Bi1 Sb1 Ti6 (R3̄) | DFT (PBE) | net moment: 0.00 μB per atom
Ga1 Ni8 (I4/mmm) | DFT (PBE) | net moment: 0.38 μB per atom
Cd1 Cs1 Tl3 (I4̄m2) | r2SCAN meta-GGA | net moment: 0.00 μB per atom
Cl6 Mo1 Na1 V1 (P312) | DFT (PBE) | net moment: 0.00 μB per atom
ordered K₀.₅Na₀.₅YTe₂ (R3̄m) | r²SCAN+rVV10 | net moment: 0.00 μB per atom
Ag2 Cd1 I2 S1 (Cmc2₁) | HSEsol | net moment: 0.00 μB per atom
CsSbS2 (C2/c) | r2SCAN meta-GGA | net moment: 0.00 μB per atom
B1 Ir1 Nb1 (Pnma) | DFT (PBE) | net moment: 0.00 μB per atom
F6 Ni1 Pd1 (Fm3̄m) | r²SCAN+U | net moment: 0.00 μB per atom [measured: F6 Ni1 Pd1 (phase not stated): saturation moment per atom = 0.177 μB (4.2 K)]
B2 Be1 O4 (P2₁/m) | DFT (PBE) | net moment: 0.00 μB per atom
Ag1 Cl6 Rb2 Rh1 (Fm3̄m) | r2SCAN meta-GGA | net moment: 0.00 μB per atom
TaNi3 (Pmmn) | r2SCAN meta-GGA | net moment: 0.00 μB per atom
C6 Ti1 W5 (R3̄m) | r2SCAN meta-GGA | net moment: 0.00 μB per atom
F12 Fe3 K4 (R3̄m) | r²SCAN+U (remark: the magnetic order is undecided) | net moment: 0.32 μB per atom [measured: net moment = 0.285 μB/atom (at 10 K, by magnetisation and neutron diffraction, on a powder)]
Co1 H5 Rb2 (Fmm2) | r2SCAN meta-GGA | net moment: 0.00 μB per atom
B2 Fe2 Gd1 (I4/mmm) | r2SCAN meta-GGA | net moment: 0.84 μB per atom